First-principles data

DFT-PBEsol run on BaPd2Bi2 (space group P4/mmm) finished: computed energy band gap = 0.00 eV
DFT (LDA) run on cubic NbKO₃ finished: computed energy band gap = 1.35 eV
HSE06@PBE run on WO₂Br₂ (space group No. 51) finished: computed energy band gap = 1.82 eV
DFT (LDA) run on Ga4TeSeS2, sheet finished: computed energy band gap = 1.24 eV
DFT-PBE run on ZnMg₄O₅(100) surface (space group No. 12), 17.2 Å film finished: computed energy band gap = 0.26 eV
DFT-PBEsol run on Zn₆PrLaSi₄ (space group No. 191) finished: computed energy band gap = 0.00 eV
PBE+D3(BJ) run on MoWSe₄ (space group No. 59) finished: computed energy band gap = 0.80 eV; vs experimental value: Mo0.5W0.5Se2 (monolayer, P63/mmc): optical gap = 1.57 eV (monolayer, 300 K, photoluminescence)
DFT-PBEsol run on LuLaNa₂S₄(010) surface (space group No. 12), 10.1 Å film finished: computed energy band gap = 2.05 eV
DFT-PBE run on NbZr₃Pb₂Ba₂O₁₂ (space group No. 107) finished: computed energy band gap = 0.00 eV
PBE0@PBE run on SnGeO₄(010) surface (space group No. 14), 7.0 Å film finished: computed energy band gap = 3.87 eV
DFT (r2SCAN) run on InGaPSb (space group Cm) (remark: doubtful: so small a gap may close between the k-points) finished: computed energy band gap = 0.07 eV
DFT-PBEsol run on Ta₂HfC₃ (space group No. 71) finished: computed energy band gap = 0.00 eV
HSE06@PBE run on GeSi₂N₄(010) surface (space group No. 11), 7.4 Å film finished: computed energy band gap = 2.26 eV
hybrid DFT (HSE06) run on BN (space group No. 187), two-dimensional crystal, 2 layers finished: computed energy band gap = 5.71 eV; vs experimental value: BN (P-6m2): optical gap = 5.83 eV (film, 1 layer, UV-vis absorption)
PW91 run on Sn₂SiGe₃ (space group No. 36) finished: computed energy band gap = 0.00 eV
PBE0@PBE run on InAlSb2 (space group P3m1), (11-20) surface, 8.9 Å film finished: computed energy band gap = 2.19 eV